crystal & space group & theory & average volume per atom [Å^3/atom] & experiment \\
\hline
K₄Ce₃TiS₈ & #166 & r2SCAN+rVV10 & 26 & - \\
LiCuPdO₄ & #74 & r²SCAN & 10 & - \\
LaAlNpO6 & P-31c & r²SCAN & 14 & - \\
Ca₃Zn₂In & #123 & r²SCAN & 26 & - \\
Ba2AgAuZn & P21/m & r²SCAN & 32 & - \\
La2CdRhO6 & P21/c & r²SCAN & 14 & - \\
La(OH)₂F & #11 & r²SCAN & 11 & - \\
Ca₂RhAg & #225 & r²SCAN & 22 & - \\
Sc4AuC2Bi & P-6m2 & r²SCAN & 18 & - \\
Sr₂LaTi₂O₇ & #8 & r2SCAN+U & 13 & - \\
V₄O₉ & #65 & r2SCAN+U & 13 & V4O9 (Pnma): volume 11.76 Å³/atom (diffraction) \\
HfZrPd₂Cu₂Ga₂ & #115 & r²SCAN & 16 & - \\
Ca₂RhAuN & #123 & r²SCAN & 19 & - \\
LiSn₂As₃ & #9 & r2SCAN+rVV10 & 26 & - \\
Mn6FePt & P4/mmm & r²SCAN & 14 & - \\
Yb3Ga5O12 & Ia-3d & r²SCAN & 11 & - \\